First-principles data

| Crystal | Symmetry | Functional | Remark | Result | experimental value |
|---|---|---|---|---|---|
| Ni3TeO6 | R3 | r2SCAN+D3 | in its own antiferromagnetic order | net magnetic moment μ 0.00 Bohr magnetons per atom | - |
| hexagonal lanthana | - | BEEF-vdW | - | elastic stiffness constant C33 126 GPa; elastic stiffness constant C44 56.0 GPa; elastic stiffness constant C66 38.8 GPa | - |
| orthorhombic indium vanadate | - | HSE06 hybrid DFT | - | formation enthalpy -2.13 eV per atom | - |
| molybdenum oxydichloride | C2/m | GGA-PBEsol | - | a-axis length 13.692 Å; unit cell dimension b 3.753 Å; unit-cell parameter c 6.463 Å; angle β between lattice vectors a and c 105.12 ° | a = 12.721, b = 3.755, c = 6.524 Å (monoclinic NbOCl2-type layered, on the paper's own axes) |
| CaO5Te2 | P21/c | r2SCANh | - | calculated VBM–CBM gap 4.68 eV | - |
| ADA | I-42d | optB88-vdW | - | atomic volume 9.4 A^3/atom | volume 9.53 Å³/atom (diffraction) |
| Os2Si3 | Pbcn | HSEsol | - | a-axis length 11.072 Å; unit cell dimension b 8.901 Å; unit-cell parameter c 5.542 Å | a = 11.094, b = 8.927, c = 5.551 Å (diffraction, on the paper's own axes) |
| fluorite CdF2 | Fm-3m | rev-vdW-DF2 | - | elastic stiffness constant C33 174 GPa; elastic stiffness constant C44 19.5 GPa; elastic stiffness constant C66 19.5 GPa | C44 21.8 GPa |
| Cs2Hg3S4 | Ibam | B3LYP | - | calculated VBM–CBM gap 2.99 eV | optical gap 2.8 eV (roughly, at an unstated temperature) |
| rhombohedral CsGeCl3 | R3m | HSE06+D3 | - | calculated VBM–CBM gap 2.47 eV | - |
| sodium molybdate | Fd-3m | r2SCAN meta-GGA | - | formation enthalpy -2.24 eV per atom | formation enthalpy -1465 kJ/mol (298 K) |
| brownmillerite dicalcium ferrite | - | HSE06 hybrid DFT | - | a-axis length 5.442 Å; unit cell dimension b 14.685 Å; unit-cell parameter c 5.588 Å | a = 5.429, b = 14.771, c = 5.559 Å (diffraction, on the paper's own axes) |